First-principles data

Bi2S3, sheet, uniaxial Δa/a_0 = +3%, with a the shortest lattice vector
functional: HSE06@PBE
electron affinity: 5.35 eV

MnFePtNi in Pmmm
functional: LDA (VWN)
net magnetic moment: 1.72 μB per atom

GeSi3O8 in Pmmm
functional: r²SCAN
theoretical band gap: 4.74 eV

C6Si5Sn in P31m
functional: WC
theoretical band gap: 2.33 eV

InLuO2Se in P2/m, at p = 10 GPa
functional: MACE-MPA-0 (machine-learned potential)
volume: 16.8 Å³ per atom

Al3As3Mn6Zr in P-6m2, biaxially strained by +4.5% in the (0001) plane
functional: WC
net magnetic moment: 0.93 μB per atom

ordered WS1.75Se0.25 in P3m1, under uniaxial strain of +2.4% in the [1-100] direction
functional: PBE0@PBE
theoretical smallest direct gap: 2.377 eV

Cs4TlF5 in C2/m
functional: rev-vdW-DF2
theoretical band gap: 4.38 eV

CdZnSeTe in R3m, +1.5% uniaxial strain along [1-100]
functional: PET-MAD-S 1.6 (machine-learned potential)
lowest optical phonon at the zone centre (negative if imaginary): 38.72 cm⁻¹

CsCl-type AlRu
functional: SCAN
density of states within about 0.2 eV of the Fermi level: 0.759 states/eV per atom
mean Fermi velocity: 5.816 10⁵ m/s

Cu2Ni6PdSn3 in P-3m1, biaxially strained by -4.5% in the (0001) plane
functional: PET-OMat-S (machine-learned potential)
volume: 13.0 Å³ per atom

Al2CoMnPt4 in R-3m, at p = 10 GPa
functional: PBEsol
lattice constant a: 4.226 Å
lattice constant c: 20.73 Å
density: 14.74 g/cm³
mean distance to the nearest neighbour: 2.566 Å
shortest distance from Mn to its first shell of neighbours: 2.592 Å
longest distance from Mn to its first shell of neighbours: 2.592 Å

Ag2LiCl2Br in P3m1, -1.5% biaxial strain in the (0001) plane
functional: PBEsol
mean electron effective mass: 0.29 electron masses

NiSi in P63/mmc, atoms initially in the NiAs-type arrangement
functional: PET-OMat-S (machine-learned potential)
formation energy: -0.38 eV per atom
lab value: NiSi (Pnma): formation enthalpy -85.3 kJ/mol (298 K)

Fe4MnPt5 in P2/m
functional: MACE-MPA-0 (machine-learned potential)
remark: not the ground state
volume: 14.2 Å³ per atom

ordered InP0.2As0.8 in I-4, under uniaxial strain of -2% in the [100] direction
functional: PBE+D3(BJ)
energy relative to the unstrained cell: 1.740 meV/atom
uniaxial stress, positive in tension: -0.995 GPa

Pt3SSe5 in P3m1
functional: MACE-MPA-0 (machine-learned potential)
remark: doubtful: it includes the strain energy of another functional's geometry
formation energy: -0.33 eV per atom

CuH12N2O6Sn in P-1, biaxially strained by -3% in the (100) plane
functional: HSE06
largest spin moment on one atom: 0.710 μB

Al3CuNiRh in Amm2
functional: r²SCAN
density of states within about 0.2 eV of the Fermi level: 0.316 states/eV per atom

MgFeO2 in Pmmm, -0.5% biaxial strain in the (001) plane
functional: PBEsol
net magnetic moment: 0.00 μB per atom

AlBInN3 in P-3m1, in the GaAlBN3 lattice
functional: HSE06
theoretical band gap: 0.00 eV

ordered W0.5Mo0.5S2, sheet
functional: HSE06
electron affinity: 4.03 eV

Hf5N7Zr2 in C2/m, biaxially strained by +2% in the (010) plane
functional: PBE
lattice constant a: 14.33 Å
lattice constant b: 3.179 Å
lattice constant c: 8.056 Å
density: 11.44 g/cm³
mean distance to the nearest neighbour: 2.275 Å
shortest distance from Hf to its first shell of neighbours: 2.254 Å

SeSiZr in P4/nmm, in the ZrSiTe lattice
functional: MACE-MPA-0+D3(BJ) (machine-learned potential)
elastic constant C44: 65.07 GPa
Poisson's ratio (Hill average): 0.144

AlGaIn4P6 in Cm, under uniaxial strain of +1.5% in the [100] direction
functional: HSE06
theoretical smallest direct gap: 1.862 eV

I2S in P42/mnm, in the SeI2 lattice
functional: LDA
bulk modulus: 8 GPa

NbTaCSi in P4/mmm
functional: MACE-MPA-0 (machine-learned potential)
volume: 13.9 Å³ per atom

MoSi3C4 in P3m1, +1.5% shear strain between [11-20] and [1-100]
functional: PBEsol
mean distance to the nearest neighbour: 1.897 Å
shortest distance from Si to its first shell of neighbours: 1.878 Å
longest distance from Si to its first shell of neighbours: 1.919 Å

HoOs2Sn2 in I4/mmm
functional: PBEsol
theoretical band gap: 0.00 eV

ordered AlSe0.5S0.5, sheet
functional: PBE
remark: doubtful
hole mass (harmonic mean over directions): 2.725 m_e

wurtzite ZnS in P63mc, +1.2% shear strain between [11-20] and [1-100]
functional: Stillinger-Weber (force field)
remark: without LO-TO splitting
highest zone-center phonon frequency: 474 cm⁻¹
lab value: unstrained ZnS (F-43m): highest zone-centre phonon 278 cm⁻¹ (at 16 K, by Raman scattering)

SSeTa in P3m1
functional: optB88-vdW
volume: 21.2 Å³ per atom